Relaxed structures from a DFT study of Li on Ta's site in Ta3N5 (Cmcm)

They can include metastable forms and reference structures, such as a clean host or a free molecule. Learned potentials proposed many of the starting structures, and made any amorphous part.

A periodic cell (LiN50Ta29, charge -2), relaxed in DD-RSH-CAM with forces of up to 0.55 eV/Å left:
80
Lattice="0 -10.2616 0 0 0 10.2984 -9.6807 -5.1308 0" pbc="T T T"
Ta -3.848 -11.633 0.627
N -0.004 -7.21 0.621
Ta -9.674 -6.459 0.625
Ta -5.823 -6.5 0.623
N -5.783 -12.254 0.717
Ta -7.76 -11.699 0.693
N -3.9 -7.133 0.71
Ta -1.915 -6.565 0.694
N -7.734 -7.142 0.771
N -1.94 -2.005 0.771
N -7.772 -9.812 1.212
N -3.873 -9.774 1.22
N -1.911 -4.676 1.21
N -5.812 -4.642 1.217
N -0.003 -10.255 1.934
N -7.626 -12.524 2.57
Ta -7.784 -8.27 2.574
Ta -3.889 -8.207 2.573
Li -0.006 -8.13 2.568
N -5.799 -7.521 2.573
N -2.069 -7.379 2.57
Ta -5.802 -3.075 2.571
Ta -1.906 -3.135 2.574
N -0.001 -2.656 2.571
N -3.881 -2.395 2.57
N -0.003 -10.259 3.242
N -7.762 -9.81 3.932
N -3.869 -9.776 3.927
N -1.915 -4.675 3.934
N -5.809 -4.643 3.929
N -5.785 -12.255 4.424
N -7.734 -7.142 4.373
N -3.899 -7.132 4.433
N -1.942 -2.007 4.374
Ta -7.762 -11.695 4.456
Ta -3.85 -11.634 4.524
N -0.004 -7.21 4.511
Ta -1.917 -6.561 4.454
Ta -5.825 -6.5 4.524
Ta -9.676 -6.459 4.554
Ta -7.766 -8.905 5.741
Ta -3.905 -8.876 5.743
Ta -1.924 -3.771 5.741
Ta -5.779 -3.748 5.745
N -7.705 -13.422 5.941
Ta -0.001 -8.692 5.925
N -9.679 -8.27 5.946
N -5.834 -8.29 5.939
N -1.969 -8.289 5.945
N -3.845 -3.158 5.931
N 0.001 -0.381 6.291
N -7.703 -10.735 6.361
N -3.858 -10.732 6.358
N -5.816 -5.601 6.361
N -1.988 -5.601 6.362
N -9.68 -12.88 7.714
N -5.754 -12.897 7.722
Ta -7.593 -12.18 7.724
Ta -3.802 -12.236 7.725
N -7.774 -7.759 7.724
N -3.918 -7.776 7.724
Ta -9.664 -7.067 7.733
Ta -5.849 -7.111 7.723
Ta -2.069 -7.049 7.721
N -1.899 -2.626 7.722
N -7.683 -10.732 9.076
N -3.849 -10.732 9.082
N -5.812 -5.601 9.081
N -1.995 -5.6 9.074
N -9.677 -5.509 9.175
N -7.705 -13.422 9.5
Ta -0.004 -8.687 9.495
N -5.836 -8.29 9.508
N -1.971 -8.289 9.499
N -3.845 -3.157 9.516
N 0.001 -3.143 9.501
Ta -7.768 -8.905 9.706
Ta -3.91 -8.877 9.698
Ta -1.925 -3.774 9.705
Ta -5.781 -3.748 9.695

A periodic cell (LiN50Ta29, charge -4), relaxed in DD-RSH-CAM with forces of up to 0.17 eV/Å left:
80
Lattice="0 -10.2616 0 0 0 10.2984 -9.6807 -5.1308 0" pbc="T T T"
Ta -3.861 -11.629 0.607
N -0.001 -7.017 0.635
Ta -9.679 -6.485 0.597
Ta -5.813 -6.498 0.614
N -5.775 -12.261 0.727
Ta -7.786 -11.674 0.689
N -3.91 -7.135 0.715
Ta -1.889 -6.547 0.69
N -7.743 -7.112 0.76
N -1.938 -1.977 0.763
N -7.749 -9.777 1.223
N -3.874 -9.781 1.219
N -0.001 -9.825 1.157
N -5.814 -4.648 1.218
N -1.942 -4.646 1.222
N -7.625 -12.542 2.571
Li -0.001 -8.29 2.579
Ta -7.773 -8.244 2.573
Ta -3.886 -8.214 2.571
N -5.821 -7.528 2.571
N -2.072 -7.409 2.57
Ta -5.811 -3.079 2.572
Ta -1.937 -3.115 2.572
N -0.004 -2.472 2.574
N -3.863 -2.408 2.57
N -7.745 -9.777 3.926
N -3.873 -9.78 3.926
N -5.81 -4.649 3.928
N -1.937 -4.647 3.927
N -0.001 -9.825 3.985
N -5.773 -12.26 4.414
N -7.745 -7.11 4.382
N -3.913 -7.134 4.425
N -1.939 -1.975 4.38
Ta -7.788 -11.678 4.459
Ta -3.862 -11.627 4.542
N -0.003 -7.022 4.5
Ta -5.817 -6.497 4.536
Ta -1.892 -6.546 4.455
Ta -0.001 -1.349 4.556
Ta 0.001 -8.905 5.658
Ta -7.749 -8.929 5.759
Ta -3.873 -8.875 5.759
Ta -1.931 -3.801 5.761
Ta -5.807 -3.746 5.758
N -7.732 -13.419 5.895
N -9.677 -8.331 5.926
N -5.816 -8.293 5.928
N -1.938 -8.291 5.901
N -3.856 -3.162 5.925
N -7.699 -10.743 6.373
N -3.865 -10.742 6.37
N -9.677 -5.622 6.403
N -5.81 -5.61 6.368
N -1.978 -5.614 6.373
N -5.796 -12.974 7.722
N -9.671 -12.866 7.717
Ta -7.75 -12.265 7.721
Ta -3.845 -12.285 7.725
N -7.735 -7.816 7.725
N -3.872 -7.847 7.723
Ta -5.802 -7.153 7.724
Ta -9.663 -7.145 7.727
Ta -1.89 -7.136 7.721
N -1.932 -2.685 7.723
N -9.674 -5.623 9.05
N -7.691 -10.746 9.066
N -3.863 -10.743 9.073
N -5.807 -5.611 9.073
N -1.974 -5.616 9.067
N -7.732 -13.419 9.546
N -9.678 -8.337 9.519
N -5.818 -8.294 9.519
N -1.94 -8.29 9.543
N -3.857 -3.164 9.521
Ta -7.752 -8.931 9.683
Ta -3.877 -8.874 9.68
Ta -1.934 -3.803 9.682
Ta -5.809 -3.747 9.683
Ta -0.001 -8.896 9.785

A periodic cell (LiN50Ta29), relaxed in DD-RSH-CAM with forces of up to 0.31 eV/Å left:
80
Lattice="0 -10.2616 0 0 0 10.2984 -9.6807 -5.1308 0" pbc="T T T"
Ta -9.671 -6.77 0.531
Ta -3.868 -11.627 0.63
N -0.003 -7.225 0.593
Ta -5.799 -6.495 0.624
N -5.785 -12.256 0.716
Ta -7.754 -11.699 0.691
N -3.895 -7.137 0.71
Ta -1.917 -6.566 0.691
N -7.724 -7.104 0.799
N -1.952 -1.981 0.79
N -7.75 -9.807 1.205
N -3.873 -9.774 1.222
N -1.931 -4.676 1.204
N -5.811 -4.64 1.218
N -0.017 -9.992 2.038
Li -0.003 -7.929 2.53
N -0.001 -2.658 2.506
Ta -5.801 -13.335 2.573
N -7.637 -12.525 2.565
Ta -7.767 -8.284 2.583
Ta -3.892 -8.209 2.574
N -5.801 -7.527 2.585
N -2.058 -7.379 2.566
Ta -1.925 -3.153 2.579
N -3.877 -2.407 2.583
N -0.016 -0.082 3.137
N -7.775 -9.792 3.947
N -3.88 -9.767 3.924
N -1.899 -4.66 3.945
N -5.797 -4.634 3.927
N -7.771 -7.054 4.347
N -5.787 -12.242 4.422
N -3.896 -7.122 4.432
Ta -1.91 -6.566 4.448
N -1.909 -1.931 4.351
Ta -7.768 -11.701 4.454
Ta -3.862 -11.618 4.52
N -0.003 -7.23 4.488
Ta -5.812 -6.486 4.519
Ta -9.675 -6.539 4.662
Ta -3.913 -8.874 5.743
Ta -5.771 -3.743 5.745
Ta -7.753 -8.933 5.76
Ta -1.936 -3.797 5.755
N -7.707 -13.417 5.931
Ta -0.005 -8.71 5.92
N -5.851 -8.279 5.917
N -1.966 -8.292 5.933
N -9.679 -8.246 5.935
N -3.828 -3.148 5.914
N -7.719 -10.736 6.367
N -3.858 -10.729 6.358
N -5.812 -5.596 6.359
N -1.98 -5.605 6.364
N -9.674 -5.51 6.41
N -5.741 -12.904 7.71
Ta -7.584 -12.214 7.716
Ta -3.796 -12.228 7.72
N -7.785 -7.771 7.745
N -3.931 -7.785 7.711
N 0.001 -7.747 7.704
Ta -5.859 -7.102 7.714
Ta -2.081 -7.076 7.712
Ta -9.665 -7.039 7.709
N -1.886 -2.641 7.745
N -7.665 -10.742 9.062
N -3.852 -10.741 9.088
N -5.811 -5.608 9.084
N -2.014 -5.613 9.064
N -9.676 -5.522 9.315
N -7.705 -13.422 9.485
Ta -0.007 -8.676 9.46
N -5.826 -8.289 9.516
N -1.973 -8.294 9.483
N -3.855 -3.165 9.518
N -9.677 -8.28 9.563
Ta -7.7 -8.948 9.684
Ta -3.9 -8.886 9.698
Ta -5.789 -3.759 9.697
Ta -1.989 -3.812 9.683
